Simulation summary

## magnesium metasilicate (MgSiO3) in C2/m, +0.8% (001) biaxial strain
DFT-PBEsol results
remark: without LO-TO splitting
highest Γ-point phonon frequency: 1021 cm-1
measured: unstrained MgSiO3 (R-3): highest zone-centre phonon = 802 cm⁻¹ (powder, 293 K, Raman spectroscopy)

## Rh2PdAuNi4Ge4 in I4mm, -0.8% biaxial strain in the (001) plane
DFT (r2SCAN) results
N(E) within ~0.4 eV of E_F: 0.286 states/eV per atom
total energy per atom referenced to zero strain: 1.433 meV per atom
average in-plane stress (σ_xx + σ_yy)/2 (tensile > 0): -2.150 GPa

## NiAs-type BaO in P63/mmc, started as P63/mmc
DFT (LDA) results
E − E_rocksalt: -5.99 meV per atom

## Co2ZnSn in I4/mmm
PBEsol+DMFT results
long-time d-shell moment in the paramagnet (maximum over sites): 0.285 μ_B
maximum instantaneous local moment of a d shell: 1.358 μ_B
QP mass enhancement: 1.644

## TiPSe in Immm
MS0 results
calculated band gap E_g: 0.00 eV

## Na2MgCl4 in Cmmm
DFT (r2SCAN) results
atomic volume: 24.0 A^3/atom

## Sr2CuO2F2 in I4/mmm
WC results
atomic volume: 14.1 A^3/atom

## BaSnSeO6 in P312
DFT (r2SCAN) results
ΔH_f: -1.68 eV atom⁻¹

## ordered Ba0.5Sr0.5BiBS4 in Cm
r2SCAN+D3(BJ) results
remark: doubtful: it includes the strain energy of another functional's geometry
enthalpy of mixing ΔH_mix from the C2/m end members BaBiBS4 and SrBiBS4: 1.470 meV per atom

## copper(I) oxide (Cu2O) in Pn-3m, ε_[110] = -1.5%, uniaxial
DFT-PBEsol results
atomic volume: 12.5 A^3/atom
measured: unstrained Cu2O (Pn-3m): volume = 12.97 Å³/atom (diffraction)

## AgInI4 in I-4
PBEsol+D3 results
lowest zone-centre optic mode frequency (negative when imaginary): 37.35 cm-1

## Ga3BN2P2 in P-4m2
DFT (r2SCAN) results
elastic tensor component C33: 240.6 GPa
elastic tensor component C44: 125.7 GPa
VRH Poisson's ratio: 0.229
empirically estimated Vickers hardness: 14.95 GPa
longitudinal wave speed c_L in a polycrystal: 7.667 km s⁻¹
polycrystalline shear wave velocity: 4.548 km s⁻¹

## Sr2Ge4Te5S in C2/m
DFT-PBEsol results
remark: doubtful
hole eff. mass (directional harmonic avg.): 0.143 m₀

## Ag3InSb2 in I4/mmm
r2SCAN+rVV10 results
remark: doubtful
N(E) within ~0.2 eV of E_F: 0.354 states/eV per atom

## ordered Rb0.5Li0.5HI2 in I222
DFT (r2SCAN) results
hole eff. mass (directional harmonic avg.): 0.815 m₀

## CuSnCl6 in R-3
DFT (r2SCAN) results
lowest zone-centre optic mode frequency (negative when imaginary): -510.6 cm-1

## Fr2KYI6 in Fm-3m
hybrid DFT (HSE06) results
remark: doubtful
average electron effective mass: 1.06 m₀

## CaScZn4 in Pmmm, +2% biaxial strain in the (001) plane
DFT (r2SCAN) results
cell length a: 3.405 Å
b-axis length: 4.480 Å
cell length c: 7.612 Å
mass density: 4.956 g/cm3
mean distance to the closest neighbouring atom: 2.681 Å
minimum distance from Ca to its nearest neighbors: 3.098 Å

## CaAs2O6 in P-31m
GW (G0W0@r2SCAN) results
calculated band gap E_g: 6.51 eV

## ordered Sr0.25Ba0.75S in R-3m
AM05 results
hole eff. mass (directional harmonic avg.): 0.563 m₀

## Ge4CuSSe4 in R3m
MACE-MPA-0 (machine-learned potential) results
atomic volume: 23.3 A^3/atom

## WAl5 in R32, +3.6% uniaxial strain along [1-100]
DFT (r2SCAN) results
N(E) within ~0.2 eV of E_F: 0.238 states/eV per atom
total energy per atom referenced to zero strain: 10.99 meV per atom
uniaxial normal stress (compression negative): 6.091 GPa

## InGeSbSe4 in R3m, +2.25% shear strain between [11-20] and [0001]
r2SCAN+rVV10 results
calculated band gap E_g: 0.15 eV

## ordered CdS0.75Se0.25 in P-4m2
DFT-PBEsol results
remark: doubtful
low-frequency dielectric constant: 10.3